| Crystal | Symmetry | experimental value | Functional | Result |
|---|---|---|---|---|
| AlAsIn2P2 | P3m1, trigonal | - | BLYP | elastic stiffness coefficient c33 111.1 GPa; elastic stiffness coefficient c44 28.28 GPa; polycrystalline Poisson's ratio ν (Hill average) 0.245; HV (empirical estimate) 4.863 GPa; aggregate compressional wave velocity VP 4.864 km s⁻¹; transverse elastic wave velocity in the polycrystal 2.826 km s⁻¹ |
| Ru3Si2Th | P6/mmm, hexagonal | - | GGA-PBEsol | elastic stiffness coefficient c33 305.0 GPa; elastic stiffness coefficient c44 105.0 GPa; polycrystalline Poisson's ratio ν (Hill average) 0.302; aggregate compressional wave velocity VP 5.775 km s⁻¹; transverse elastic wave velocity in the polycrystal 3.074 km s⁻¹; Debye temperature (elastic) 405.0 K |
| Ba2O6PbZr | P4/mmm, tetragonal | - | GGA-PBEsol | elastic stiffness coefficient c33 272.4 GPa; elastic stiffness coefficient c44 71.11 GPa; polycrystalline Poisson's ratio ν (Hill average) 0.257; aggregate compressional wave velocity VP 5.840 km s⁻¹; transverse elastic wave velocity in the polycrystal 3.338 km s⁻¹; Debye temperature (elastic) 446.8 K |
| Cl3P | P6_3, hexagonal | - | LDA | elastic stiffness coefficient c33 28.68 GPa; elastic stiffness coefficient c44 16.42 GPa; polycrystalline Poisson's ratio ν (Hill average) 0.323 |
| wurtzite BP | P63mc | - | GGA-PBE | elastic stiffness coefficient c33 450.8 GPa; elastic stiffness coefficient c44 136.0 GPa |
| HfZrSi2O8 | I-4m2 | - | GGA-PBE | elastic stiffness coefficient c33 449.8 GPa; elastic stiffness coefficient c44 102.5 GPa |
| BClHfN2 | I-4m2, tetragonal | - | LDA | elastic stiffness coefficient c33 316.0 GPa; elastic stiffness coefficient c44 14.68 GPa; polycrystalline Poisson's ratio ν (Hill average) 0.402; aggregate compressional wave velocity VP 5.611 km s⁻¹; transverse elastic wave velocity in the polycrystal 2.272 km s⁻¹; Debye temperature (elastic) 325.5 K |
| 2H-Te2W | P6_3/mmc, hexagonal | - | LDA | elastic stiffness coefficient c33 76.34 GPa; elastic stiffness coefficient c44 30.31 GPa; polycrystalline Poisson's ratio ν (Hill average) 0.194 |
| CdPb2Te3 | P-3m1, trigonal | - | RPBE | elastic stiffness coefficient c33 54.72 GPa; elastic stiffness coefficient c44 24.60 GPa; polycrystalline Poisson's ratio ν (Hill average) 0.291; aggregate compressional wave velocity VP 2.931 km s⁻¹; transverse elastic wave velocity in the polycrystal 1.591 km s⁻¹; Debye temperature (elastic) 162.1 K |
| RuNiSi4 | P4/mmm | - | GGA-PBEsol | elastic stiffness coefficient c33 223.2 GPa; elastic stiffness coefficient c44 71.49 GPa; Drude plasma energy ħω_p averaged over directions 5.118 eV; ωp (basal plane) 5.432 eV; intraband plasma energy for polarisation parallel to the c axis 4.423 eV; ρ × λ (directional average) 13.00 10⁻¹⁶ Ω m² |
| AsGaInN | P3m1, trigonal | - | GGA-PBE | elastic stiffness coefficient c33 168.5 GPa; elastic stiffness coefficient c44 30.74 GPa |
| hcp Mg | P63/mmc | C33 = 61.64 GPa (single crystal, 298 K, adiabatic, ultrasonic pulse), C44 = 16.6 GPa (single crystal, 298 K, adiabatic), Poisson's ratio = 0.291 (A3, 298 K), longitudinal speed of sound = 5700 m/s, or 5.7 km/s (hcp, 293 K), transverse speed of sound = 3165 m/s (polycrystal), Debye temperature = 330 K (hexagonal) | GGA-PBE | elastic stiffness coefficient c33 66.08 GPa; elastic stiffness coefficient c44 18.16 GPa; polycrystalline Poisson's ratio ν (Hill average) 0.278; aggregate compressional wave velocity VP 5.934 km s⁻¹; transverse elastic wave velocity in the polycrystal 3.291 km s⁻¹; Debye temperature (elastic) 384.5 K |
| Ga3NAs2 | P3m1 | - | GGA-PBE | elastic stiffness coefficient c33 162.0 GPa; elastic stiffness coefficient c44 37.43 GPa; polycrystalline Poisson's ratio ν (Hill average) 0.296; HV (empirical estimate) 5.196 GPa; aggregate compressional wave velocity VP 4.753 km s⁻¹; transverse elastic wave velocity in the polycrystal 2.558 km s⁻¹ |
| rhombohedral perovskite KNbO3 | - | - | LDA | elastic stiffness coefficient c33 285.4 GPa; elastic stiffness coefficient c44 47.51 GPa; polycrystalline Poisson's ratio ν (Hill average) 0.340; aggregate compressional wave velocity VP 7.243 km s⁻¹; transverse elastic wave velocity in the polycrystal 3.569 km s⁻¹; Debye temperature (elastic) 515.0 K |
| rutile O2Sn | P4_2/mnm, tetragonal | C33 = 449.6 GPa (single crystal), C44 = 103 GPa (single crystal, ultrasonic pulse superposition), Poisson's ratio = 0.29 (298 K) | GGA-PBEsol | elastic stiffness coefficient c33 403.9 GPa; elastic stiffness coefficient c44 89.46 GPa; polycrystalline Poisson's ratio ν (Hill average) 0.300 |
| N2NbTa | P-6, hexagonal | - | GGA-PBE | elastic stiffness coefficient c33 629.4 GPa; elastic stiffness coefficient c44 178.8 GPa; polycrystalline Poisson's ratio ν (Hill average) 0.251; aggregate compressional wave velocity VP 6.987 km s⁻¹; transverse elastic wave velocity in the polycrystal 4.027 km s⁻¹; Debye temperature (elastic) 588.1 K |